Simulation summary

InAl4NAs4 in Imm2
functional: HSE
E_f: -0.49 eV per atom

K₂YScTe₄ in P2/m
functional: PBEsol+D3(BJ)-ATM
remark: doubtful
electron effective mass m*: 0.48 m_e

MgAgP in P4/nmm
functional: r²SCAN
volume per atom: 17.7 A^3/atom

Nb₄N₄SO₃ in P1
functional: HSE
volume per atom: 11.6 A^3/atom

BeCdO2 in P-4m2
functional: N12
lowest optical phonon frequency at Γ (imaginary shown as negative): 176.4 cm-1

ordered Cs₁.₅Rb₀.₅CuAs in Pm
functional: r²SCAN+D3(BJ)
remark: doubtful: it includes the strain energy of another functional's geometry
E_f: -0.41 eV per atom

BeZn₃S₄ in I4̄2m
functional: SG4
Θ_D (elastic): 403.8 K

K₃Bi in P6₃/mmc, on the lattice of K3Sb
functional: GW (G0W0 from PBE)
calculated E_gap: 0.48 eV

Mg₄Zn₃In in P4/mmm
functional: HSE
lowest optical phonon frequency at Γ (imaginary shown as negative): 74.36 cm-1

Ba₃RaF₈ in Pm3̄m
functional: GGA-PBEsol
volume per atom: 19.7 A^3/atom

ordered Ga₀.₂Al₀.₈As₀.₂Sb₀.₈ in R3m, +3% biaxial strain in the (0001) plane, other dimensions held
functional: r²SCAN
remark: without LO-TO splitting
highest phonon wavenumber at q = 0 (without LO–TO splitting): 346 cm-1

half-Heusler YPdSb, -1.2% biaxial strain in the (001) plane
functional: MS1
volume per atom: 23.1 A^3/atom

Nb₄W₃Mo₂ in P3̄m1
functional: DFT-LDA
N(E) within ~0.2 eV of E_F: 0.517 states/eV per atom

ordered Zr₀.₅Ti₀.₅SeTe in P3m1, -1% uniaxial strain along [11-20]
functional: r²SCAN+D3(BJ)
volume per atom: 26.3 A^3/atom

MnAlO₃ in R3̄
functional: GGA-PBEsol
remark: not the ground state
N(E) within ~0.2 eV of E_F: 0.587 states/eV per atom
degree of spin polarisation around E_F: 99.81 %
maximum local spin moment: 3.425 μ_B

SnPb₅Si₂ in I4̄
functional: r²SCAN
volume per atom: 34.7 A^3/atom

V₅TaIr₂ in P4̄m2
functional: AM05
remark: doubtful: it includes the strain energy of another functional's geometry
E_f: -0.46 eV per atom

CaAg₂Sn in Fm3̄m
functional: r²SCAN+rVV10
E_f: -0.35 eV per atom

BeHg₂ZnTe₄ in R3m, +2.4% biaxial strain in the (10-10) plane
functional: GGA-PBEsol
lowest optical phonon frequency at Γ (imaginary shown as negative): 20.18 cm-1

Al₃NPAs in P3m1, +2% uniaxial strain along [1-100], other dimensions held
functional: r²SCAN+D4
energy difference ΔE with respect to the unstrained lattice: 2.899 meV atom⁻¹
uniaxial normal stress (compression negative): 2.429 GPa

chalcopyrite CuGaTe₂, +1.5% uniaxial strain along [001]
functional: GGA-PBEsol
lowest optical phonon frequency at Γ (imaginary shown as negative): 56.43 cm-1

SiSTe in P2₁/c
functional: r²SCAN+D3(BJ)
E_f: -0.43 eV per atom

ordered In₀.₈Ga₀.₂As₀.₆Sb₀.₄ in R3m, +0.5% biaxial strain in the (11-20) plane
functional: r²SCAN+rVV10
energy difference ΔE with respect to the unstrained lattice: 0.378 meV atom⁻¹
mean in-plane stress σ_∥ (positive = tensile): 0.440 GPa

MnP-type NiSi in Pnma
functional: r²SCAN
unit-cell parameter a: 5.121 Å
unit-cell parameter b: 3.343 Å
lattice parameter c: 5.558 Å
mass density: 6.056 g/cm3
mean nearest-neighbor separation: 2.263 Å
d_min(Si–first shell): 2.263 Å
measured: a = 5.186, b = 3.331 Å (orthorhombic Pnma, Pnma setting, powder XRD, on the paper's own axes), density 5.92 g/cm³